DFT results

Task: estimate the SevenNet-l3i5+D3(BJ) (machine-learned potential) result for hexagonal ordered Na0.5Li0.5S (P63/mmc) (+1.5% biaxial strain in the (0001) plane).
Answer: V/N 18.8 Å^3/atom

Q: What does PET-MAD-S 1.6 (machine-learned potential) give for monoclinic IrPtSi2 (P21/m) (+1.5% biaxial strain in the (010) plane)?
A: The V/N is 15.0 Å^3/atom.

Task: estimate the GGA-PBE result for rhombohedral BiIn3O6 (R3).
Answer: calculated bandgap energy 1.80 eV

Task: estimate the rev-vdW-DF2 result for monoclinic MoReTe4 (C2/m) (+2.4% uniaxial strain along [010], other dimensions held) (remark: doubtful).
Answer: strain-induced change in total energy 5.070 meV/atom

Task: estimate the r2SCAN+rVV10 result for L12 Pd3Fe.
Answer: magnetization M 1.10 μ_B/atom
In experiments on Pd3Fe (Pm-3m), the saturation moment per atom is 1.1 μB (Cu3Au type, polycrystal, atomically ordered, extrapolated to 0 K, magnetisation).

Task: estimate the GGA-PBE result for Bi2TiFeO6 (Amm2) (-3% biaxial strain in the (001) plane).
Answer: magnetization M 0.40 μ_B/atom

Q: What does GGA-PBEsol give for monoclinic SnGeSiN4 (Cm) (remark: doubtful)?
A: The mean electronic dielectric constant ε_∞ is 6.746.

Task: estimate the SevenNet-0 (machine-learned potential) result for tetragonal ErMn2AlAs (I4mm) (remark: without LO-TO splitting).
Answer: highest phonon wavenumber at q = 0 (without LO–TO splitting) 340 cm⁻¹

Task: estimate the GGA-PBEsol result for trigonal ScIn2BN4 (P3m1).
Answer: directionally averaged hole effective mass (harmonic mean) 0.671 mₑ

Q: What does rev-vdW-DF2 give for h-BN (-1.5% biaxial strain in the (0001) plane)?
A: The minimum optical phonon frequency ω_min at the Γ point (imaginary modes negative) is 34.80 cm⁻¹.

Q: What does GGA-PBEsol give for C15 LaNi2 (Fd-3m) (-1.5% biaxial strain in the (001) plane)?
A: The density of states N(E) averaged over approximately E_F ± 0.2 eV is 0.586 states/eV per atom, the strain-induced change in total energy is 2.893 meV/atom and the mean in-plane normal stress in the tension-positive convention is -2.080 GPa.

Task: estimate the GGA-PBE result for orthorhombic AuCuSn2 (Pnnm) (+2% uniaxial strain along [001]).
Answer: density of states N(E) averaged over approximately E_F ± 0.2 eV 0.333 states/eV per atom, strain-induced change in total energy 1.510 meV/atom and stress along the uniaxial loading direction (positive for tension) 1.326 GPa

Q: What does GGA-PBEsol give for hexagonal Ag3As (P63/mmc)?
A: The crystal density is 9.114 g/cm^3, the mean nearest-neighbour distance is 2.635 Å, the unit cell dimension a is 4.550 Å, the lattice constant c is 8.100 Å and the mean radius of the first coordination shell around the silver site is 2.898 Å.

Task: estimate the GGA-PBEsol result for trigonal Si3C (P3m1).
Answer: heat of formation 0.28 eV per atom

Q: What does SevenNet-0 (machine-learned potential) give for cubic La4BiSb3 (Pm-3m) (-2.25% uniaxial strain along [001])?
A: The strain-induced change in total energy is 6.193 meV/atom and the stress along the uniaxial loading direction (positive for tension) is -2.569 GPa.

Task: estimate the r²SCAN result for rhombohedral FeF3.
Answer: magnetization M 0.00 μ_B/atom

Task: estimate the optB88-vdW result for FePS3 (C2/m) (remark: not the ground state).
Answer: highest spin moment of any atom 3.270 Bohr magnetons
Experimentally, FePS3 (C2/m) has an ordered moment of 4.52 μB (monoclinic layered, single crystal, for Fe, 2 K, single-crystal neutron diffraction).

Q: What does LDA give for A15 Nb3Pt?
A: The density of states N(E) averaged over approximately E_F ± 0.2 eV is 1.245 states/eV per atom.

Q: What does GGA-PBE give for high quartz (SiO2) (-1.2% biaxial strain in the (0001) plane)?
A: The strain-induced change in total energy is 1.990 meV/atom and the mean in-plane normal stress in the tension-positive convention is -1.720 GPa.

Task: estimate the HSE06@PBE result for trigonal ordered Mg0.5Cd0.5Te (P3m1).
Answer: calculated minimum direct band gap 1.946 eV

Task: estimate the GGA-PBEsol result for Al4PAs3 (Amm2) (+1.8% shear strain between [001] and [010]).
Answer: minimum optical phonon frequency ω_min at the Γ point (imaginary modes negative) 70.85 cm⁻¹

Q: What does r²SCAN give for breithauptite (NiSb) (-2% uniaxial strain along [0001])?
A: The unit cell dimension a is 3.949 Å, the lattice constant c is 5.027 Å, the crystal density is 8.828 g/cm^3, the mean nearest-neighbour distance is 2.558 Å, the shortest Sb nearest-neighbour distance is 2.603 Å and the distance from Sb to its farthest first-shell neighbor is 2.603 Å.
In the lab, unstrained NiSb (NiAs type, P63/mmc) shows a = 3.94, c = 5.14 Å. In the lab, unstrained NiSb (breithauptite, P63/mmc) shows a density of 8.639 g/cm³ (X-ray density).

Task: estimate the HSE06@PBE result for LaInSTe (R3m).
Answer: calculated bandgap energy 1.39 eV

Q: What does LAK give for tetragonal Ba2ZrPbO6 (P4/mmm) (+3% biaxial strain in the (001) plane)?
A: The calculated minimum direct band gap is 0.744 eV.

Q: What does LDA give for trigonal ordered Ga0.5Al0.5As (P3m1)?
A: The calculated minimum direct band gap is 0.406 eV.

Q: What does GGA-PBE give for trigonal In2AlP2As (P3m1)?
A: The elastic constant C13 is 32.30 GPa, the elastic constant C33 is 122.2 GPa, the elastic constant C44 is 29.51 GPa, the ν_VRH is 0.270, the theoretical Vickers hardness (H_v, empirical model) is 5.091 GPa and the longitudinal wave velocity of the polycrystalline aggregate is 4.997 km s⁻¹.

Q: What does GGA-PBEsol give for rhombohedral ordered HgS0.5Te0.5 (R3m) (on the lattice of Cd2STe) (remark: without LO-TO splitting)?
A: The highest phonon wavenumber at q = 0 (without LO–TO splitting) is 247 cm⁻¹.

Task: estimate the HSE result for Mo4Se5S3 (Cm).
Answer: calculated minimum direct band gap 1.956 eV

Q: What does CHGNet 0.3.0 (machine-learned potential) give for HfZrO2 (P321) (remark: without LO-TO splitting)?
A: The highest phonon wavenumber at q = 0 (without LO–TO splitting) is 374 cm⁻¹.

Task: estimate the GGA-PBE result for Cu3Au-type NbIr3 (on the lattice of ZrIr3).
Answer: mean nearest-neighbour distance 2.812 Å and average of the 12 shortest interatomic distances from the Nb site 2.812 Å

Q: What does GGA-PBEsol give for GeSiO4 (Ima2) (remark: doubtful)?
A: The heat of formation is -2.24 eV per atom.

Q: What does MS2 give for Ga4B2N3As3 (Cm) (on the lattice of Ga4B2N3Sb3)?
A: The density of states N(E) averaged over approximately E_F ± 0.4 eV is 0.235 states/eV per atom.